DFT results

- KAgN₂S₆ (R3m): HSE06 calculated E_g 0.00 eV
- In₂GaAl₂Sb₅ (I-4m2): DD-r²SCANH+SOC calculated E_g 0.80 eV
- Pb3Sn2S3Se2 (R3m), at 2 GPa: MS0 (remark: doubtful: the gap is so narrow that the bands may be crossed or inverted) calculated E_g 0.10 eV
- CsVOBrCl₃ (P1), under biaxial strain of -2% in the (100) plane: HSE06 calculated E_g 2.12 eV
- Lu₂S₃ (P2₁/m): HSE06 calculated E_g 2.91 eV; vs observed: Lu2S3 (R-3c): band gap 3.44 eV (295 K, optical absorption edge)
- GaAl₂P₃ (I-4m2), under biaxial strain of -1% in the (001) plane: DD-r²SCANH calculated E_g 2.35 eV
- brannerite-type MnV₂O₆: r²SCAN50 calculated E_g 5.45 eV; vs observed: band gap 1.31 eV (powder, diffuse reflectance)
- Al₃N₂P (Imm2), +1.6% biaxial strain parallel to (001), zero out-of-plane strain: LDA calculated E_g 0.00 eV